Cs2LiPS4 [P-1, triclinic]; r2SCAN+rVV10; enthalpy of formation -1.21 eV atom⁻¹
Ba4Zn2Al3 [C2/m, monoclinic]; r2SCAN; enthalpy of formation -0.21 eV atom⁻¹
NaCdSbS3 [C2/c, monoclinic]; r2SCAN; enthalpy of formation -0.80 eV atom⁻¹
Cs2CuPdO4 [Amm2]; r2SCAN+U; enthalpy of formation -1.03 eV atom⁻¹
Tl2WOF5 [I4mm, tetragonal]; r2SCAN+U+rVV10; enthalpy of formation -2.35 eV atom⁻¹
RbNiPaTe3 [P21/m, monoclinic]; r2SCAN+rVV10; enthalpy of formation -0.90 eV atom⁻¹
BaNbVO6 [P3, trigonal]; r2SCAN; enthalpy of formation -2.94 eV atom⁻¹
CaCr2O4 [Pmmn]; r2SCAN+U; enthalpy of formation -2.70 eV atom⁻¹ [observed: CaCr2O4 (Pnma): formation enthalpy -1830 kJ/mol (298 K, thermochemical tables)]